DFT results

Q: What does DFT-r2SCAN give for Mn4FeGaO7 [P6_3/mmc, No. 194]?
A: The max. atomic spin moment ms is 4.450 μ_B.

Q: What does DFT-PBE give for MoTa2VO8 [Cm] (-1% biaxial strain in the (001) plane)?
A: The max. atomic spin moment ms is 1.530 μ_B, the E(ε) − E(0) is 1.872 meV atom⁻¹ and the average in-plane stress (σxx + σyy)/2 (tensile > 0) is -2.509 GPa.

Q: What does PBE+U give for EuCd3Zn8 [I41/amd]?
A: The max. atomic spin moment ms is 6.740 μ_B.

Q: What does r²SCAN+D3(BJ) give for CuSe2O5 [C2/c] (-0.75% biaxial strain in the (010) plane) (remark: not the ground state)?
A: The max. atomic spin moment ms is 0.648 μ_B, the E(ε) − E(0) is 0.407 meV atom⁻¹ and the average in-plane stress (σxx + σyy)/2 (tensile > 0) is -0.393 GPa.
As measured, CuSe2O5 (C2/c) has an ordered moment of 0.52 μB (for Cu, at 6 K, by neutron diffraction, on a single crystal).